First-principles data

Calculations on NiCo2Sn2 in Pmma, No. 51 with WC yield a total magnetic moment per atom of 0.1 μB/atom.
With B3PW91, we obtain for RbNaAg2Te2 in P-3m1, No. 164 a calculated min. direct gap of 1.626 eV.
Experimentally, unstrained Nb2AlC (P63/mmc) has a shear modulus of 117 GPa (polycrystal, ultrasonic speeds of sound) and a Young's modulus of 286 GPa. With SevenNet-0 (machine-learned potential), we obtain for Nb2AlC in P63/mmc (on the lattice of Zr2AlC) a GH of 30.81 GPa, a Young's modulus (Voigt–Reuss–Hill average) of 80.78 GPa, a C11 of 125.1 GPa, a C12 of 40.12 GPa, a C13 of 45.13 GPa and a C33 of 131.3 GPa.
Experiment gives Sr3GeO (Pnma) a volume of 25.73 Å³/atom (diffraction). With r2SCAN, we obtain for antiperovskite Sr3GeO in Pnma, No. 62 a volume per atom of 26 Å^3/atom.
With r²SCAN+SOC, we obtain for Hf2ZnAl in Pmmm, No. 47 a volume per atom of 18 Å^3/atom.
Calculations on LuZrNO2 in Imma with PBEsol yield a formation energy per atom of -2.7 eV per atom.
Calculations on Y2Ag5Si2 in P4/mmm, No. 123 with r2SCAN yield a formation energy per atom of -0.2 eV per atom.
Calculations on TiCuAg in P6/mmm, No. 191 with WC yield a density of electronic states g(E) within roughly 0.4 eV on either side of the Fermi level of 0.755 states/eV per atom.
With r2SCAN, we obtain for K4AuCuAsP in Cm a hole conductivity effective mass (directional harmonic mean) of 1.745 m₀.
With r2SCAN, we obtain for AlGa in R-3m, No. 166 ((0001) plane strained biaxially by -0.5%) a density of electronic states g(E) within roughly 0.2 eV on either side of the Fermi level of 0.368 states/eV per atom and a ⟨vF⟩ of 15.06 10⁵ m/s.
With HSEsol, we obtain for TiNbCo5Pt in Pmm2, No. 25 a volume per atom of 12 Å^3/atom.
With OFR2, we obtain for HfPo in Fm-3m, No. 225 (remark: doubtful) a ⟨vF⟩ of 5.230 10⁵ m/s.
With r2SCAN, we obtain for scheelite-type BaWO4 in I41/a (+4.5% shear strain between [001] and [110]) (remark: doubtful) a CBM effective mass of 1.73 m₀.
Calculations on MnCo3Pd in Imm2 with HISS yield a calculated bandgap energy of 0.0 eV.
Calculations on O2BrF in Cc with rev-vdW-DF2 (remark: doubtful: two programs disagree under rev-vdW-DF2) yield a volume per atom of 16 Å^3/atom.
Calculations on SbAs3Te6 in P21/m, No. 11 ((001) plane strained biaxially by +1.2%) with PBEsol (remark: doubtful: it relaxed to a cell whose proportions differ from the given one's by over 8%) yield a CBM effective mass of 0.14 m₀.
With r2SCAN, we obtain for Ti2Mo5 in R-3m, No. 166 a volume per atom of 16 Å^3/atom.
Calculations on Cd3Y4Fe2 in P2/m, No. 10 (AFM, alternating (010) planes) with SCAN+rVV10 (remark: doubtful: it includes the strain energy of another functional's geometry) yield a ΔE relative to the FM-initialized calculation of 145.5 meV per Fe atom.
With r2SCAN, we obtain for Ba3Cu4Sb4 in C2/m, No. 12 (P = 2 GPa) a longest Sb bond length in the first coordination shell of 2.774 angstrom and a (V − V0)/V0 of -3.594 %.
Calculations on In6AlSb7 in R3, No. 146 with SevenNet-0+D3(BJ) (machine-learned potential) yield a GH of 11.56 GPa, a Young's modulus (Voigt–Reuss–Hill average) of 31.86 GPa, a C11 of 60.15 GPa, a C12 of 35.85 GPa, a C13 of 34.23 GPa and a C33 of 61.73 GPa.
With r2SCAN, we obtain for Cd8S5Se2Te in P3m1, No. 156 a volume per atom of 27 Å^3/atom.
With PBEsol+D3, we obtain for InGaMgO4 in R3m a C33 of 234.6 GPa, a C44 of 63.50 GPa, a VRH Poisson's ratio of 0.335, a polycrystalline longitudinal sound velocity of 6.472 km/s, a speed of sound (shear waves, polycrystal) of 3.227 km/s and a Debye temperature from elastic wave velocities of 474.1 K.
Calculations on InGaBi2 in C2/m, No. 12 ((001) plane strained biaxially by +1.6%) with r2SCAN yield a longest In bond length in the first coordination shell of 3.864 angstrom and a strain perpendicular to the (001) plane of -1.352 %.
Calculations on Zn3STe2 in P3m1, No. 156 (uniaxial strain ε = +1% along [1-100]) with PBEsol+D3 yield a hole conductivity effective mass (directional harmonic mean) of 0.251 m₀.